AlMoNbNi (#216); SOGGA11; density of electronic states g(E) within roughly 0.2 eV on either side of the Fermi level: 0.584 states/eV per atom; avg. Fermi velocity v_F: 2.260 10⁵ m/s
As3Cd2KMg2 (#166); PBEsol; elastic stiffness constant C44: 20.13 GPa; VRH Poisson's ratio: 0.236; longitudinal sound speed in the polycrystalline material: 3.983 km/s; transverse wave speed c_T in a polycrystalline solid: 2.342 km/s; θ_D from elastic constants: 264.0 K
O3PtSr (#63); GAM; mean atomic volume: 13.1 Å3/atom
AsCaGeRu2 (#107), (100)-plane biaxial strain: +1%; r2SCAN; minimum optical phonon frequency ω_min at the Γ point (imaginary modes negative): 140.6 1/cm
I6In2LaNa (#146); PBEsol; ΔE_f: -1.17 eV per atom
Cu3RbSSe (#156); mBEEF; ΔE_f: -0.59 eV per atom
SiTe2 (#122); LDA (remark: doubtful: it relaxed to a cell whose proportions differ from the given one's by over 8%); bulk modulus B_0: 17 GPa
ordered PtI0.75Br1.25 (#1); PBEsol; ΔE_f: -0.34 eV per atom
Ga2Se2Zn (#166); PBEsol0; theoretical bandgap: 2.13 eV
ordered Ga2S2Te0.5Se0.5 (#44); LDA; harmonic average of the effective mass of holes over crystal directions: 1.840 m_e
TaW7 (#123); r2SCAN (remark: doubtful); density of electronic states g(E) within roughly 0.2 eV on either side of the Fermi level: 0.339 states/eV per atom
MgZn3S4 (Amm2); r2SCAN; ε(0): 8.0
ordered Al0.25In0.5Ga0.25P0.25Sb0.75 (#6); SCAN+rVV10; ΔE_f: -0.13 eV per atom
Co3TaTi4 (#123); PET-OMat-S (machine-learned potential); arithmetic mean of the Voigt and Reuss shear moduli: 52.94 GPa; Young's modulus (Voigt–Reuss–Hill average): 142.6 GPa; elastic stiffness constant C11: 224.8 GPa; elastic stiffness constant C12: 118.8 GPa; elastic stiffness constant C13: 130.9 GPa; elastic stiffness constant C33: 190.5 GPa
Fe2MnTi3 (#123); PBEsol; net spin moment: 0.06 μB per atom
Cu3Au-type Pt3Zn; r2SCAN (remark: doubtful); crystal density: 18.28 g/cm^3
MgCuZnCdSe4 (I-4), at 2 GPa; PBEsol; theoretical bandgap: 0.00 eV
AgCuF6 (#149), +3.6% shear, axes [11-20] and [1-100]; PET-OMat-S (machine-learned potential) (remark: without LO-TO splitting); highest optical phonon frequency at Γ: 475 1/cm
MoSnTe4 (#8); optPBE-vdW; ΔE_f: -0.03 eV per atom
AlCo7 (#225); MEAM (force field); mean atomic volume: 11.9 Å3/atom
ordered Ta0.5Nb0.5F4 (#65); rVV10 (remark: doubtful: it relaxed to a cell whose proportions differ from the given one's by over 8%); bulk modulus B_0: 50 GPa
CGe3Si4 (#8); PET-MAD-S 1.6 (machine-learned potential); mean atomic volume: 18.1 Å3/atom
ordered VSe0.75S1.25 (#8); r²SCAN+D3(BJ)-ATM; density of electronic states g(E) within roughly 0.4 eV on either side of the Fermi level: 0.480 states/eV per atom; DOS spin polarization near E_F: 67.33 %; maximum atom-resolved spin moment: 1.204 Bohr magnetons; E_mix (ref. VSe2 and VS2, both R-3m): -4.415 meV per atom
SiGe5O12 (P1); PBEsol; ΔE_f: -1.85 eV per atom
Al2AsIn2N3 (#6); r2SCAN; average distance from In to its 2 nearest neighbors: 2.153 Å
Al3BP4 (#115); PET-OMAD-S (machine-learned potential) (remark: without LO-TO splitting); highest optical phonon frequency at Γ: 626 1/cm
ordered NiS0.5Te0.5 (#115); PBEsol+DMFT; largest local d moment surviving at long times in the paramagnet: 0.126 Bohr magnetons; largest instantaneous d-electron local moment: 1.045 Bohr magnetons; quasiparticle mass enhancement: 1.389
IrPtRuV (#47), using the VFeIrPt cell parameters; PBEsol+SOC; density of electronic states g(E) within roughly 0.2 eV on either side of the Fermi level: 0.587 states/eV per atom
Zn4TaPN6 (Cm); MACE-MPA-0 (machine-learned potential); minimum optical phonon frequency ω_min at the Γ point (imaginary modes negative): 108.5 1/cm
CdClTl (#129); HSE06; density of electronic states g(E) within roughly 0.4 eV on either side of the Fermi level: 0.110 states/eV per atom
h-BN (P63/mmc), started as P63/mmc; QSGW; theoretical bandgap: 6.89 eV; vs observed: band gap 6.0 eV (hexagonal (α-BN), approximate)
CoSi2 (#140); PBEsol; mean atomic volume: 11.8 Å3/atom; vs observed: CoSi2 (Fm-3m): volume 12.87 Å³/atom (diffraction)